Calculated properties

r2SCAN+D3(BJ) gives a neutral V_Te center (site 1 of 2) in rhombohedral TaTe2H (R3m, #160) (28-site supercell) a mean outward shift of the defect site's first shell of neighbours of -0.318 Å and a largest shift of a host atom of 1.557 Å.

hybrid DFT (HSE06) gives hexagonal Y2CuAs2 (P63/mmc, #194) a computed band gap of 0.00 eV.

SevenNet-0 (machine-learned potential) predicts that CaLaPdAu (F-43m) has a formation energy of -0.80 eV per atom.

r2SCAN+D3(BJ) gives a vanadium atom occupying a titanium lattice site in triclinic TiGeSe6 (P-1, #2) (substituted fraction x = 1/4) a lattice constant a of 3.564 Å, a lattice constant b of 6.867 Å, a lattice constant c of 16.07 Å, a mean distance from the doped site to its 8 nearest neighbours of 2.581 Å and a change in volume per atom of -0.351 %.

HISS predicts that a Fe_Mo center in a sheet of ZnMoF6 (substituted fraction x = 1/4) has an ionization potential of 8.47 eV.

DFT (PBEsol) predicts that monoclinic Fe2IrRh3Pt3 (Cm, #8) (remark: not the ground state) has a mean distance from Ir to its 12 nearest neighbours of 2.674 Å and a mean distance from Rh to its 12 nearest neighbours of 2.687 Å.

DFT (PBEsol) gives orthorhombic MoAs2(010) (Cmc21, #36) (thickness t = 11.7 Å) a work function of 4.75 eV.

HSE06+D3(BJ) gives a neutral V_Se center (site 1 of 4) in trigonal TaPt2S2Se4 (P3m1, #156) (36-atom simulation cell, with respect to the elemental phases) (remark: doubtful: it includes the strain energy of another functional's geometry) a formation energy of 2.39 eV.

PBEsol+U gives tetragonal Ba3Fe2SnO9 (P4/mmm, #123) a density of states within about 0.4 eV of the Fermi level of 0.453 states/eV per atom, a spin polarisation near the Fermi level of 13.87 % and a largest spin moment on one atom of 4.011 μB.

N12 predicts that the (11-20) surface of BiSF (P63mc) (4.0 Å film) has an electron affinity of 3.08 eV.

BLYP gives hexagonal ZrCrAlC(11-20) (P-6m2, #187) (thickness t = 6.1 Å) a density of states within about 0.2 eV of the Fermi level of 0.613 states/eV per atom, a spin polarisation near the Fermi level of 6.83 % and a largest spin moment on one atom of 1.814 μB.

DFT (r2SCAN) predicts that Ti2Zn5Sn (Pbam) has a density of states within about 0.4 eV of the Fermi level of 0.402 states/eV per atom.

hybrid DFT (HSE06) gives orthorhombic Mg4La2PtPd(010) (Amm2, #38) (thickness t = 6.4 Å) a density of states within about 0.2 eV of the Fermi level of 0.552 states/eV per atom.

DFT (PBEsol) predicts that monoclinic La4Ir4Zn3Pd (P2/m, #10) has a bulk modulus of 133 GPa.

DFT (PBEsol) gives tetragonal YSc2Al(110) (P4mm, #99) (thickness t = 11.7 Å) a work function of 3.16 eV.

optPBE-vdW predicts that a neutral V_Co center in monoclinic InCoTiS3 (P21/m, #11) (36-site supercell) has a density of states within about 0.4 eV of the Fermi level of 0.433 states/eV per atom, a spin polarisation near the Fermi level of -15.61 %, a net spin moment of the cell of 7.209 μB and a largest spin moment on one atom of 1.404 μB.

rMS-RPBEl predicts that a two-dimensional structure of monoclinic TeAsI (P21/m, #11) (3 ML) has an electron affinity of 4.21 eV.

hybrid DFT (HSE06) predicts that a neutral V_Zn center (6-fold site) in rhombohedral MgZn2WO6 (R3, #146) (40-site supercell) has a computed widest gap near the Fermi level of 3.613 eV, a computed gap between filled and empty levels of 0.223 eV, a net spin moment of the cell of 2 μB and a largest spin moment on one atom of 0.239 μB.

DFT (r2SCAN) gives tetragonal La2Pd3Zn4Al (P-4m2, #115) a density of states within about 0.4 eV of the Fermi level of 0.528 states/eV per atom.

PET-OMAD-S (machine-learned potential) gives a Ta_Ti center (site 1 of 3) in Ti5C3Si2 MAX phase (substituted fraction x = 1/20) a substitution energy of 0.08 eV.

N12-SX gives orthorhombic ZnInNO (Pca21, #29) a median energy of the optical transitions of 6.984 eV.

DFT (PBEsol) gives tetragonal CaPdMnGe2 (I-4m2, #119) a density of states within about 0.2 eV of the Fermi level of 0.581 states/eV per atom, a spin polarisation near the Fermi level of 7.11 %, a shear modulus (Hill average) of 37.87 GPa, a Young's modulus (Hill average) of 98.89 GPa, an elastic constant C11 of 132.8 GPa and an elastic constant C12 of 38.42 GPa.

DFT (r2SCAN) predicts that a Ga_Si center in MnP-type PtSi (12.5% Ga substitution) has a lattice constant a of 5.611 Å, a lattice constant b of 3.600 Å, a lattice constant c of 6.004 Å, a mean distance from the doped site to its 8 nearest neighbours of 2.655 Å and a change in volume per atom of 0.427 %.

hybrid DFT (HSE06) gives tetragonal Cs8Tl4Rh4BrCl23 (P4mm, #99) a lattice constant a of 10.79 Å and a lattice constant c of 10.86 Å.

DFT (r2SCAN) predicts that an Ir_Al center in B2 CoAl (Pm-3m, #221) (substituted fraction x = 1/16) has a lattice constant a of 2.833 Å, a mean distance from the doped site to its 8 nearest neighbours of 2.493 Å and a change in volume per atom of 1.064 %.

vdW-DF-C09 predicts that a thin film exposing the (11-20) face of KZrTe2 (with a thickness of about 8 Å, orientation given in the ordered crystal's own axes) has a work function of 3.22 eV.

MS-B86bl gives a neutral Mo-on-Hf antisite in HfTiMo2N2 (Pm) (24-atom cell) a density of states within about 0.4 eV of the Fermi level of 0.502 states/eV per atom.

hybrid DFT (HSE06) predicts that a Sb_S center in tetragonal BaLa2S4 (I-42d, #122) (substituted fraction x = 1/16) has a computed widest gap near the Fermi level of 0.657 eV, a computed gap between filled and empty levels of 0.648 eV, a net spin moment of the cell of 1 μB and a largest spin moment on one atom of 0.369 μB.

DFT (r2SCAN) gives a neutral V_Se center (site 2 of 3) in tetragonal Cd7Se5Te2 (I-4m2, #119) (28-site supercell) (remark: doubtful: the cell's symmetry or starting geometry may have kept it from a lower structure) a mean outward shift of the defect site's first shell of neighbours of -0.248 Å and a largest shift of a host atom of 0.956 Å.

DFT (PBEsol) gives LiCeSn2 (Cmcm) a lattice constant a of 4.426 Å, a lattice constant b of 18.74 Å, a lattice constant c of 4.512 Å, a density of 6.824 g/cm³, a mean distance to the nearest neighbour of 2.734 Å and a shortest distance between two atoms of 2.472 Å. Experiment gives LiCeSn2 (Cmcm) a = 4.445, b = 18.068, c = 4.524 Å (diffraction, on the paper's own axes).

HSEsol gives tetragonal WFe2Ni(100) (I-4m2, #119) (thickness t = 3.6 Å) a net magnetic moment of 1.34 μB per atom.

HSEsol gives a neutral V_Bi center (site 1 of 3) in monoclinic RhAu2Bi4 (C2/m, #12) (28-site supercell) a density of states within about 0.4 eV of the Fermi level of 0.435 states/eV per atom.